C14 TiCr2: theory against experiment

Lattice constant c: calculated: r2SCAN meta-GGA 7.784 Å; vdW-DF-cx 7.744 Å; DFT-LDA 7.641 Å; DFT (PBE) 7.818 Å; optB88-vdW 7.793 Å; r2SCAN0 7.724 Å; r2SCAN+D3 7.744 Å; vdW-DF2 7.932 Å; MS2 7.76 Å; r2SCAN+rVV10 7.766 Å; B3LYP 7.805 Å; DFT (PBEsol) 7.729 Å; HSE06 hybrid DFT 7.582 Å; PBE0 7.849 Å | lab: 7.961 Å (MgZn2 type (C14), high-temperature form); 7.992 Å (powder XRD); 7.984 Å (MgZn2 type); 7.927 Å (hexagonal, high-temperature form)